Simulation summary

rhombohedral Ta2NbW2C5 [R-3m] | DFT-PBEsol | volume 10.7 A^3/atom
orthorhombic lead metastannate [Amm2] | MACE-MPA-0 (machine-learned potential) | volume 14.3 A^3/atom [experiment: PbSnO3 (Fd-3m): volume 15.39 Å³/atom (diffraction)]
hexagonal SnWS4 [P-6m2] | rVV10 | volume 20.8 A^3/atom
rhombohedral RuFe3C4 [R3], (11-20) biaxial strain, ε = -1.5% | DFT (LDA) | volume 8.4 A^3/atom
hexagonal NbCoSi [P-62m] | DFT (LDA) | volume 12.8 A^3/atom
ZnPbO2 [P4mm] | rev-vdW-DF2 | volume 16.4 A^3/atom
tetragonal ordered In0.5Ga0.25Al0.25N [I-4] | GFN1-xTB (tight binding) | volume 14.7 A^3/atom
rhombohedral RuIrNiAl [R3m] | DFT-PBE | volume 13.6 A^3/atom
trigonal CdZrCSe [P3m1], uniaxial strain ∥ [0001]: -1% | PBE+D2 | volume 22.0 A^3/atom
rhombohedral ordered PbSe0.2Te0.8 [R-3m], uniaxial strain ∥ [11-20]: -3% | DFT-PBEsol | volume 32.0 A^3/atom
rhombohedral PbBi2SnO6 [R32], under an applied pressure of 2.5 GPa | PET-OMAD-S (machine-learned potential) | volume 16.0 A^3/atom
orthorhombic YScAl2N4 [Pmm2], uniaxial strain ∥ [100]: -4.5% | PET-OMAD-S (machine-learned potential) | volume 10.3 A^3/atom
orthorhombic ErNi2Ge [Pnma] | DFT-PBE | volume 15.7 A^3/atom
orthorhombic CoNi2B3 [Amm2] | DFT-r2SCAN | volume 7.8 A^3/atom
Fe3Au [Pm-3m] | WC | volume 13.0 A^3/atom
hexagonal Ru2Pt [P-62m] | DFT-PBEsol | volume 13.9 A^3/atom
monoclinic Au4InSn [C2], (001) biaxial strain, ε = -0.8% | DFT-PBEsol | volume 19.4 A^3/atom
Mg2ZnO3 [P-6m2] | SevenNet-l3i5 (machine-learned potential) | volume 11.5 A^3/atom
tetragonal hafnium silicate [P-421m], under an applied pressure of 2.5 GPa | DFT-PBEsol | volume 10.0 A^3/atom [experiment: HfSiO4 (I41/amd) at ambient pressure: volume 10.73 Å³/atom (diffraction)]
MgZnO2 [Pmc21], -1% uniaxial strain along [100] | PET-OMat-S+D3(BJ) (machine-learned potential) | volume 12.0 A^3/atom
orthorhombic TiMo2TaO8 [Pmm2] | rVV10 | volume 11.9 A^3/atom
monoclinic ZrV2P12 [C2/c] | DFT-PBE | volume 16.8 A^3/atom
trigonal tin dioxide [P3121] | DFT (LDA) | volume 14.0 A^3/atom [experiment: SnO2 (P42/mnm): volume 11.92 Å³/atom (diffraction)]
WRe [Cmmm] | DFT-r2SCAN | volume 15.2 A^3/atom